## rhombohedral bismuth(III) telluride
r2SCAN+D3 results
electronic contribution to the dielectric constant: 24.1
experiment: electronic permittivity = 85 (in the basal plane)

## V2GeC (P6_3/mmc)
rVV10 results
unit cell dimension a: 3.029 Å
c: 12.244 Å
experiment: a = 3.001, c = 12.25 Å (Cr2AlC type)

## Ba (Im-3m)
GGA-PBE results
mean atomic volume: 63.2 Å^3/atom
experiment: volume = 63.44 Å³/atom (300 K, diffraction)

## Bi4Pd3Ce3 (I-43d)
BEEF-vdW results
spin moment per Ce atom: 0.00 μB